Compound & Space group & System & Theory & Remark & Result & measured \\
\hline
Ca4ZnTe4S & Immm & - & MS1 & doubtful: it includes the strain energy of another functional's geometry & formation energy -1.44 eV per atom & - \\
CaZrTi2O7 & C2 & - & MACE-MPA-0+D3(BJ) (machine-learned potential) & - & lowest optical phonon at the zone centre (negative if imaginary) 92.55 cm⁻¹ & - \\
CsNiRhCl6 & P-31m & - & BEEF-vdW & - & theoretical band gap 0.00 eV & - \\
C4N5Se3 & P-1 & +2% (001) biaxial strain, out-of-plane dimension fixed & r2SCAN+rVV10 & doubtful: the average over energy may be far from the value at the Fermi level itself, and can even change the other way & density of states within about 0.4 eV of the Fermi level 0.190 states/eV per atom & - \\
Fe3PtPd2Ni2 & Amm2 & ε_biax = +1% in the (010) plane & r2SCAN meta-GGA & - & magnetic moment 1.46 μB per atom & - \\
Cu2PbAs2 & I-42d & - & PET-OMAD-S (machine-learned potential) & without LO-TO splitting & highest zone-center phonon 251 cm⁻¹ & - \\
FrAgSnCl2F4 & C2 & +0.8% biaxial strain in the (001) plane & HSE06 hybrid DFT & - & lattice constant a 6.715 Å; lattice constant b 10.83 Å; lattice constant c 6.742 Å; density 4.098 g/cm³; mean distance to the nearest neighbour 2.274 Å; shortest distance from Cl to its first shell of neighbours 2.445 Å & - \\
ordered NbS0.5Se0.5Te & P3m1 & lattice fixed to that of Mo2SSeTe2 & rVV10 & - & theoretical band gap 0.00 eV & - \\
NaBa2O6At & Fm-3m & -3.6% uniaxial deformation along [001], cell otherwise fixed & GGA-PBEsol & - & energy relative to the unstrained cell 11.46 meV/atom; uniaxial stress, positive in tension -6.808 GPa & - \\
Hf4CdGaN2 & P-6m2 & - & rSCAN & - & theoretical band gap 0.00 eV & - \\
TiV3Co4Si4 & Pm & - & PET-OMat-S (machine-learned potential) & - & bulk modulus 195 GPa & - \\
VCo3 & P6_3/mmc & +3% (0001) biaxial strain, out-of-plane dimension fixed & HISS & - & density of states within about 0.4 eV of the Fermi level 0.289 states/eV per atom & - \\
Zr3CuAs & Cmcm & - & HSEsol & doubtful: it relaxed to a cell whose proportions differ from the given one's by over 8% & theoretical band gap 0.00 eV & - \\
NbW4Mo5 & P4/mmm & - & BLYP & - & volume 16.7 Å³ per atom & - \\
PbHgSnS3 & P3m1 & - & PET-OMAD-S (machine-learned potential) & without LO-TO splitting & highest zone-center phonon 219 cm⁻¹ & - \\
RuIr2Si2 & P-3m1 & - & GGA-PBEsol & - & density of states within about 0.2 eV of the Fermi level 0.546 states/eV per atom; shear modulus (Hill average) 108.7 GPa; Young's modulus (Hill average) 285.6 GPa; elastic constant C11 418.7 GPa; elastic constant C12 184.0 GPa; elastic constant C13 197.6 GPa & - \\
YSb2 & P4/nmm & - & PBEsol+SOC & - & density of states within about 0.4 eV of the Fermi level 0.559 states/eV per atom & - \\
ordered InZrSe1.5S1.5 & Pm & - & GGA-PBEsol & - & bulk modulus 27 GPa & - \\
RuSb & Pnma & - & r2SCAN meta-GGA & - & lattice constant a 5.875 Å; lattice constant b 3.822 Å; lattice constant c 6.593 Å; density 9.998 g/cm³; mean distance to the nearest neighbour 2.620 Å; shortest distance from Sb to its first shell of neighbours 2.620 Å & a = 5.961, b = 3.702, c = 6.58 Å (diffraction, on the paper's own axes) \\
α-tetrathiafulvalene (C6H4S4) & P2_1/c & - & rVV10 & - & hole mass (harmonic mean over directions) 2.032 m_e & - \\
DyAgSe2 & R-3m & - & GGA-PBEsol & - & theoretical band gap 0.00 eV & - \\
MgTa2O6 & P42/mnm & -4.5% biaxial strain in the (001) plane, other dimensions held & DFT-LDA & - & hole mass (harmonic mean over directions) 1.681 m_e & - \\
TiSe & Pnma & -3.6% biaxial strain in the (001) plane & HSE06 hybrid DFT & - & density of states within about 0.2 eV of the Fermi level 0.260 states/eV per atom & - \\
Mg4SSe2Te & C2 & - & HSE06 hybrid DFT & - & theoretical band gap 3.23 eV & - \\
Ag8Cu & P-3m1 & - & EAM (force field) & - & elastic constant C44 27.31 GPa; Poisson's ratio (Hill average) 0.365; longitudinal speed of sound in a polycrystal 3.826 km/s; transverse speed of sound in a polycrystal 1.765 km/s; elastic Debye temperature 231.9 K & - \\
PtS & P4_2/m & applied [100]–[001] shear of +2.25% & sX-LDA & - & theoretical band gap 1.11 eV & PtS (tetragonal, B17, P42/mmc): band gap 0.64 eV (polycrystal, thermal gap, p-type) \\
La2SnBr2 & R-3m & +2% biaxial strain in the (0001) plane & HSE06+D3 & - & volume 37.0 Å³ per atom & - \\
MoPd4Ag & Pmmm & - & GGA-PBEsol & - & volume 14.9 Å³ per atom & - \\
Ni3Co4Pt3 & P3m1 & - & EAM (force field) & - & volume 12.1 Å³ per atom & - \\
C5H5FBrN & P2_1/m & - & r2SCAN+D4 & - & static dielectric constant 4.8 & - \\
In5N4P & R3m & - & MACE-MPA-0 (machine-learned potential) & - & volume 17.9 Å³ per atom & - \\
Li4CoN2 & Immm & - & HSE06 hybrid DFT & - & theoretical band gap 1.86 eV & - \\